{"compound": "HfGeSi2O8", "space_group": "C2", "method": "HSE06", "calculated band gap [eV]": 6.2}
{"compound": "MgCoF4 (010)", "space_group": "Cmmm", "system": "d_slab = 6.6 Å", "method": "PBE", "calculated band gap [eV]": 0.8}
{"compound": "In2SbI", "space_group": "P6_3mc", "system": "two-dimensional (2D) nanosheet, N = 2 layers", "method": "LDA", "calculated band gap [eV]": 0.6}
{"compound": "ordered Al0.5In0.5N (110)", "space_group": "P4/mmm", "system": "d_slab = 6.6 Å", "method": "HSE06@PBE", "calculated band gap [eV]": 1.2, "observed": "Al0.5In0.5N (alloy, wurtzite, P63mc): optical gap 2.56 eV (film, sputtered on sapphire, degenerate n-type 10^20-10^21 cm-3, Burstein-Moss shifted)"}
{"compound": "GeS2", "space_group": "Fdd2", "method": "HSE06@PBE", "calculated band gap [eV]": 3.4, "observed": "GeS2 (amorphous, glass): optical gap 3.2 eV (approximate)"}
{"compound": "Ta2MoCo (110)", "space_group": "Fm-3m", "system": "d_slab = 8.9 Å", "method": "PBE", "calculated band gap [eV]": 0.0}
{"compound": "MgNi2In", "space_group": "I4/mmm", "method": "PBE", "calculated band gap [eV]": 0.0}
{"compound": "ScVSn2 (100)", "space_group": "Pmn2_1", "system": "d_slab = 6.4 Å", "method": "PBEsol", "calculated band gap [eV]": 0.0}
{"compound": "AlBN2 (11-20)", "space_group": "P3m1", "system": "d_slab = 7.1 Å", "method": "PBE", "calculated band gap [eV]": 2.4}
{"compound": "KMgSb (100)", "space_group": "P4/nmm", "system": "d_slab = 14.5 Å", "method": "HSE06@PBE", "calculated band gap [eV]": 1.6}
{"compound": "galena (PbS)", "system": "(001) surface plane, d_slab = 11.8 Å", "method": "vdW-DF-C09", "calculated band gap [eV]": 1.4, "observed": "bulk PbS (galena, Fm-3m): band gap 0.4 eV"}
{"compound": "WMoS4", "space_group": "Pmmn", "system": "sheet, 3 layers", "method": "LDA", "calculated band gap [eV]": 1.0, "observed": "WMoS4 (alloy, P63/mmc): band gap 2.2 eV (1 layer, 300 K, scanning tunnelling spectroscopy)"}
{"compound": "Zr6CN5", "space_group": "Cmmm", "method": "PBE", "calculated band gap [eV]": 0.0}
{"compound": "cubic SrTiO3", "space_group": "Pm-3m", "method": "RPBE", "calculated band gap [eV]": 1.8, "observed": "band gap 3.2 eV (powder, photoelectrochemical photocurrent spectrum)"}
{"compound": "Bi2Te3", "space_group": "R-3m", "system": "two-dimensional (2D) nanosheet, N = 2 layers", "method": "HSE06@PBE", "calculated band gap [eV]": 0.8, "observed": "Bi2Te3 (rhombohedral tetradymite, R-3m): band gap 0.14 eV (film, 10 layers, 300 K, ARPES)"}
{"compound": "ordered Sb0.5PAs0.5Ga (100)", "space_group": "Imm2", "system": "d_slab = 5.9 Å", "method": "PBEsol", "calculated band gap [eV]": 0.3}
{"compound": "In2GeSiO7", "space_group": "Cm", "method": "LDA", "calculated band gap [eV]": 2.4}
{"compound": "In2GaAsP2", "space_group": "Cc", "method": "AM05", "calculated band gap [eV]": 0.6}
{"compound": "SrZn2Si2", "space_group": "Imm2", "system": "(010) surface, 8.9 Å film", "method": "PBEsol", "calculated band gap [eV]": 0.0}
{"compound": "thortveitite (Sc2Si2O7)", "system": "(110) surface plane, d_slab = 5.0 Å", "method": "AM05", "calculated band gap [eV]": 3.8}
{"compound": "Cs3CoF6", "space_group": "Fm-3m", "method": "PBE", "remark": "not the ground state", "calculated band gap [eV]": 0.0}
{"compound": "θ-Al2O3 (100)", "space_group": "C2/m", "system": "d_slab = 11.5 Å", "method": "HSE06@PBE", "calculated band gap [eV]": 6.2, "observed": "bulk Al2O3 (θ, C2/m): band gap 7.4 eV"}
{"compound": "HfSSe", "space_group": "Cm", "system": "two-dimensional (2D) nanosheet, N = 2 layers", "method": "PBE+D3(BJ)", "calculated band gap [eV]": 0.7}
{"compound": "BiSb (11-20)", "space_group": "R3m", "system": "d_slab = 8.8 Å", "method": "HSE06", "calculated band gap [eV]": 0.3}